With LDA, we obtain for the (110) surface of Hf3Mn2Ir (space group P4/mmm) (8.9 Å film) a magnetization M of 0.42 Bohr magnetons per atom. Calculations on a (110)-oriented Ba2CaFeO6 surface (space group Fm-3m) (5.8 Å thin film) with r²SCAN yield a magnetization M of 0.23 Bohr magnetons per atom. With PBEsol, we obtain for a (001)-oriented VGe2O6 surface (space group C2/c) (7.8 Å thin film) a magnetization M of 0.11 Bohr magnetons per atom. With PBEsol, we obtain for HfZr2Fe4Co5 (space group P1) a magnetization M of 0.88 Bohr magnetons per atom. Calculations on the (001) surface of cobalt tellurite (CoTeO3) (space group Pnma) (7.9 Å thin film) with r²SCAN+rVV10 (remark: not the ground state) yield a magnetization M of 0.60 Bohr magnetons per atom. Calculations on DyAgSb2 (space group P4/nmm) with r²SCAN yield a magnetization M of 1.20 Bohr magnetons per atom. Experiment gives it a saturation moment per atom of 2.525 μB (in a saturating field, in the basal plane, 2 K, magnetisation). With r²SCAN, we obtain for the (001) surface of CoPt2 (space group I41/amd) (11.4 Å film) a magnetization M of 0.94 Bohr magnetons per atom. With r²SCAN, we obtain for Ti4Fe2As3 (space group Amm2) a magnetization M of 0.45 Bohr magnetons per atom. Calculations on the (100) surface of CaNiO3 (space group I4/mcm) (5.0 Å film) with HSE06 yield a magnetization M of 0.00 Bohr magnetons per atom. With PBEsol, we obtain for the (110) surface of Ti2MnFe (space group P4/mmm) (8.3 Å film) a magnetization M of 0.38 Bohr magnetons per atom. With PBEsol, we obtain for FeCu4Pd4 (space group I4/mmm) a magnetization M of 0.44 Bohr magnetons per atom. With HSE06, we obtain for Ni10Au2InCo3 (space group Pmmm) a magnetization M of 0.82 Bohr magnetons per atom. Calculations on a (100)-oriented Co3NiCu3 surface (space group I4mm) (3.7 Å thin film) with r²SCAN yield a magnetization M of 0.96 Bohr magnetons per atom. With PBEsol, we obtain for a (11-20)-oriented CoPdNi5 surface (space group R3m) (3.8 Å thin film) a magnetization M of 0.86 Bohr magnetons per atom. With PBEsol, we obtain for a (100)-oriented NaFe2Sb2 surface (space group I4/mmm) (6.9 Å thin film) a magnetization M of 0.90 Bohr magnetons per atom. Calculations on a (001)-oriented NiBi2O6 surface (space group P42/mnm) (14.7 Å thin film) with HSE06 yield a magnetization M of 0.07 Bohr magnetons per atom.